compound & symmetry & system & lab value & theory & remark & largest on-site spin moment [μ_B] \\
\hline
TiCoO3 & R-3 & - & ordered moment = 3.08 μB (ilmenite, for Co, 1.5 K, neutron powder diffraction) & rSCAN & - & 2.656 \\
tetragonal Ce1 O1 P1 Ru1 & P4/nmm & - & - & HSE & - & 0.849 \\
3C-GeC & - & neutral carbon-site vacancy (V$_{\mathrm{C}}$), 32-atom cell & - & mBJ & - & 0.202 \\
orthorhombic B2 Co1 Fe2 Ni1(110) & Fmm2 & 5.3 Å film & - & LDA & doubtful & 2.454 \\
orthorhombic Fe1 Nb1 O4 & F222 & - & - & r²SCAN & - & 3.831 \\
tetragonal Hf1 O6 Pb2 Ti1 & P4mm & substitutional indium impurity at the lead site (In$_{\mathrm{Pb}}$), 1 in 6 & - & GGA-PBE & doubtful & 0.176 \\
trigonal C4 Cs4 Pd1 Pt1 & P$\bar{3}$m1 & substitutional cobalt impurity at the palladium site (Co$_{\mathrm{Pd}}$), 1 in 4 & - & optB88-vdW & - & 1.080 \\
monoclinic Co1 Fe1 Li2 O4(010) & C2/m & 5.6 Å film & - & GGA-PBEsol & - & 3.261 \\
monoclinic Br6 Ir1 Ti1 & C2 & two-dimensional crystal, 1 layer & - & HSE & - & 0.929 \\
trigonal Br6 Cs2 Mg1 Ti1 & P$\bar{3}$m1 & - & - & SCAN & - & 1.603 \\
rhombohedral Al3 Cd2 Cr1 S8 & R$\bar{3}$m & - & - & GGA-PBE & - & 2.677 \\
wurtzite AlSb & - & substitutional germanium impurity at the aluminum site (Ge$_{\mathrm{Al}}$), 5.56% Ge & - & HSEsol & - & 0.115 \\
tetragonal Hf1 O6 Ru1 Sr2 & I4/m & - & - & r²SCAN & - & 1.476 \\
rhombohedral Mn1 O1 & R$\bar{3}$m & neutral lithium interstitial (Li$_{\mathrm{i}}$), 28-atom cell & - & GGA-PBE & - & 4.296 \\
rhombohedral Cr1 Cu1 S2 & R3m & - & ordered moment = 2.37 μB (for Cr, by neutron diffraction) & HSEsol & - & 3.067 \\
cubic Cu1 O4 Rh2 & Fd$\bar{3}$m & - & Cu1 O4 Rh2 (I41/amd): ordered moment = 0.56 μB (for Cu, reduced by quantum fluctuations, at 4 K, by neutron diffraction, on a powder) & GGA-PBEsol & - & 0.227 \\
ilmenite-type NiTiO$_3$(0001) & - & 18.4 Å film & - & GGA-PBEsol & - & 1.530 \\
monoclinic Mo1 Pt1 S3 Se1 & Pm & two-dimensional crystal, 2 layers & - & optB88-vdW & - & 0.001 \\
barringerite (Fe$_2$P) & - & - & ordered moment = 1.7 μB (single crystal, for Fe, 77 K, polarized neutron diffraction at liquid-nitrogen temperature) & GGA-PBEsol & - & 2.063 \\
monoclinic Cd1 Cu1 Mg4 O6 & P2/m & substitutional nitrogen impurity at the oxygen site (N$_{\mathrm{O}}$) (site 1 of 4), 4.17% N & - & LDA & - & 0.655 \\
cubic Ca1 F3 Rb1 & Pm$\bar{3}$m & neutral rubidium-site vacancy (V$_{\mathrm{Rb}}$), 40-atom cell & - & LDA & doubtful: the cell's symmetry or starting geometry may have kept it from a lower structure & 0.049 \\
clinopyroxene CaCoSi$_2$O$_6$ & - & - & ordered moment = 3.3 μB (for Co, neutron powder diffraction) & PBEsol+U & - & 2.687 \\
S4 Sn1 V1 & - & two-dimensional crystal & - & HSEsol & - & 1.223 \\
Ca1 Ge1 & - & (001)-oriented film, about 8 Å thick, with Gd for the outermost Ca & - & LDA & - & 6.876 \\
rhombohedral N2 Sn1 Zn1 & R3m & neutral zinc-site vacancy (V$_{\mathrm{Zn}}$), 28-atom cell & - & GGA-PBE & - & 0.320 \\
MnPS3 & C2/m & - & ordered moment = 4.43 μB (for Mn, by neutron diffraction) & rVV10 & not the ground state & 4.258 \\
rhombohedral Mn1 Ni6 O8 & R$\bar{3}$m & neutral nickel-site vacancy (V$_{\mathrm{Ni}}$) (site 2 of 2), 30-atom cell & - & GGA-PBE & - & 2.490 \\
zinc-blende ScN & - & neutral lithium interstitial (Li$_{\mathrm{i}}$), 32-atom cell & - & vdW-DF & - & 0.065 \\
rhombohedral Cr2 O3 & R$\bar{3}$c & substitutional manganese impurity at the chromium site (Mn$_{\mathrm{Cr}}$), 1 in 16 & - & r²SCAN & doubtful: two programs disagree under PBEsol & 3.727 \\
wurtzite GaAs & P6$_3$mc & substitutional iron impurity at the gallium site (Fe$_{\mathrm{Ga}}$), 25% Fe & - & GGA-PBEsol & - & 2.661 \\
triclinic Al3 Cu1 In2 O8 & P1 & - & - & r²SCAN & - & 0.074 \\
molybdenite (MoS$_2$) & P6$_3$/mmc & substitutional bismuth impurity at the molybdenum site (Bi$_{\mathrm{Mo}}$), under +1% of biaxial strain in the (0001) plane, 1 in 8 & - & PBE+D3(BJ) & - & 0.197 \\